Computed values

formula  space group  system  method  remark  result  experiment
tetragonal BaMgI4  I41/a, #88  -  r²SCAN+rVV10  -  magnetization M 0.00 Bohr magnetons per atom  -
tetragonal Sc3V7C8  I4/m, #87  (100) face  r2SCAN meta-GGA  -  surface energy σ 2.28 J/m^2  -
In2(CN2)3  R-3c  -  r²SCAN+rVV10  -  density 3.80 g/cm3; energy above the lowest-energy combination of other phases 1 meV atom⁻¹; atomization energy per atom 5.27 eV per atom  -
tetragonal CePt8  I4/mmm, #139  V_Pt[0] center  r2SCAN meta-GGA  -  vacancy-induced change in total magnetic moment 0.00 μB  -
orthorhombic Ba2Sc2O5  Pbam, #55  -  HSE06 hybrid DFT  -  computed band gap 4.17 eV  -
trigonal TlAlW2O8  P-3m1, #164  -  r²SCAN+rVV10  -  density 6.24 g/cm3; energy above the lowest-energy combination of other phases 45 meV atom⁻¹; atomization energy per atom 6.17 eV per atom  -
ErMoO4Cl  C2/m  (001) surface  r²SCAN+rVV10  4f levels left out  E_vac − E_CBM (semilocal DFT) 5.33 eV; semi-local DFT ionization potential (IP) 8.22 eV  -
orthorhombic Cr3Mo2O12  Pbcn, #60  -  r2SCAN meta-GGA  -  formation energy from the elements -2.13 eV per atom  -
orthorhombic BaMgO2  Cmcm, #63  -  HSE06 hybrid DFT  -  computed band gap 4.68 eV  -
orthorhombic DyIn3O6  Pcca, #54  (111) face  r2SCAN meta-GGA  -  surface energy σ 0.98 J/m^2  -
chalcopyrite copper gallium diselenide  -  (110) face  r2SCAN meta-GGA  -  IP 5.28 eV  -
trigonal Ge15Se2  P-3m1, #164  -  r²SCAN+rVV10  -  compression modulus 70 GPa  -
KInSe2  C2/c  -  HSE06+D3  -  V/N 29.6 Å³ per atom  volume = 31.17 Å³/atom (diffraction)
CsPt3Ga4  R-3m  (0001) surface  r²SCAN+rVV10  -  workfunction 1.57 eV  -
maslovite (BiPtTe)  -  -  r2SCAN meta-GGA  -  V/N 25.3 Å³ per atom  -
rhombohedral CdIn3As3Te  R3m, #160  -  r²SCAN+rVV10  -  V/N 29.7 Å³ per atom  -
monoclinic ordered LaIn0.5Al0.5TaO5  C2/c, #15  -  r2SCAN meta-GGA  -  computed band gap 1.58 eV  -
D03 Cu3Al  -  single magnesium impurity atom  r2SCAN meta-GGA  -  enthalpy of solution of Mg substituting for Al 0.05 eV; enthalpy of solution of Mg substituting for Al at the solubility limit 0.35 eV; volume change per Mg atom substituting for Al 3.2 Å3  -
Y2FeIr5B2  P4/mbm  (111) surface  r2SCAN meta-GGA  -  surface energy σ 2.09 J/m^2  -
monoclinic KSc3O5  C2/m, #12  -  r²SCAN+rVV10  -  G-modulus 42 GPa; tensile modulus 102 GPa  -
tetragonal ScMo3  P4/nmm, #129  (001) face  DFT (PBEsol)  -  workfunction 2.97 eV  -
TlGdSe2  Fd-3m  -  r2SCAN meta-GGA  -  V/N 29.6 Å³ per atom  -
KZn7Pd7VF48  P1  -  r²SCAN0  -  computed band gap 4.35 eV  -
K2(NO2)Br  Pbca  -  r²SCAN+rVV10  -  V/N 23.3 Å³ per atom  -